When GeO8Si2Sn (space group No. 44) (under 15 GPa) is calculated with HSE06@PBE, the calculated direct band gap is 5.173 eV. When GeSSe (space group No. 156) is calculated with PBE+D3 (remark: doubtful: the gap is so narrow that the bands may be crossed or inverted), the calculated direct band gap is 0.753 eV. We ran r2SCAN+rVV10 on Hf5N8Si (space group No. 82) and found that its calculated direct band gap is 2.179 eV. We ran GW (G₀W₀@PBE) on zinc-blende SZn (space group No. 216) (+3% (001) biaxial strain) and found that its calculated direct band gap is 2.886 eV. When unstrained SZn (β, F-43m) is measured, the band gap is 3.6 eV (0 K). We ran HSE06@PBE on In3AlP2As2 (space group Cm) (-1% biaxial strain in the (001) plane) and found that its calculated direct band gap is 1.384 eV. We ran PBEsol on cubic HfO3Pb (space group No. 221) and found that its calculated direct band gap is 2.370 eV. As measured, HfO3Pb (perovskite, Pbam) has a band gap of 3.4 eV (optical measurement). We ran LDA on wurtzite GaN (space group P63mc) and found that its calculated direct band gap is 2.113 eV. In the lab, GaN (P63mc) shows a band gap of 3.39 eV (2H, direct). When defect chalcopyrite Ga2Se4Zn (+3% (001) biaxial strain) is calculated with LDA, the calculated direct band gap is 1.374 eV. Experiment gives unstrained Ga2Se4Zn (defect chalcopyrite, I-4) a band gap of 2.2 eV (298 K, approximate). We ran r²SCAN on FeRuSe2Te2 (space group No. 10) (+1% (100) biaxial strain) (remark: doubtful) and found that its calculated direct band gap is 0.625 eV. We ran HSE06 on Sn2PtS6 (space group P-3m1) and found that its calculated direct band gap is 2.225 eV. When Li2TaNbN4 (space group C2/m) is calculated with HSE06@PBE, the calculated direct band gap is 2.154 eV. When ordered Al0.75Ga0.25P (space group No. 215) (+1.6% (111) biaxial strain) is calculated with HSE06@PBE, the calculated direct band gap is 2.188 eV. We ran GFN1-xTB (tight binding) on ordered W0.75Mo0.25Se2 (space group No. 25) (+1% (010) biaxial strain) and found that its calculated direct band gap is 1.451 eV. When H2CdO2 (space group P-3m1) is calculated with r²SCAN, the calculated direct band gap is 2.549 eV. When hexagonal TeZn (space group No. 186) is calculated with HSE06@PBE, the calculated direct band gap is 2.227 eV. When TeZn (P63mc) is measured, the band gap is 2.3 eV (nanostructure, micro-photoluminescence of single nanowires at room temperature). When GeSeSnTe (space group No. 31) is calculated with HSE06@PBE, the calculated direct band gap is 0.908 eV. We ran r2SCAN+rVV10 on OSn (space group No. 31) and found that its calculated direct band gap is 2.134 eV. When OSn (P4/nmm) is measured, the smallest direct gap is 2.5 eV. We ran PBE on LuO4Ta (space group No. 115) (under 15 GPa) and found that its calculated direct band gap is 2.607 eV. When AlInS3 (space group No. 161) (-2% (0001) biaxial strain) is calculated with optB86b-vdW, the calculated direct band gap is 1.904 eV. We ran LDA on rutile GeO2 and found that its calculated direct band gap is 1.980 eV. As measured, GeO2 (P42/mnm) has a band gap of 4.68 eV (rutile). We ran PBEsol+U on chalcopyrite As2SiZn (space group No. 122) and found that its calculated direct band gap is 1.051 eV. In experiments on it, the smallest direct gap is 2.13 eV (chalcopyrite, 300 K, A transition, pseudodirect material). When rock-salt CdO (under 4 GPa) is calculated with r²SCAN (remark: doubtful: the gap is so narrow that the bands may be crossed or inverted), the calculated direct band gap is 1.481 eV. Experiment gives CdO (Fm-3m) a smallest direct gap of 2.26 eV (polycrystal, optical, degenerate n-type, annealed at 900 C, Burstein shifted, photocurrent spectroscopy). When InGaSe2 (space group R3m) (+4.5% uniaxial strain along [1-100], other dimensions held) is calculated with r2SCAN+D3(BJ), the calculated direct band gap is 0.527 eV. We ran GLLB-SC on Hf3TiO8 (space group Amm2) and found that its calculated direct band gap is 4.955 eV.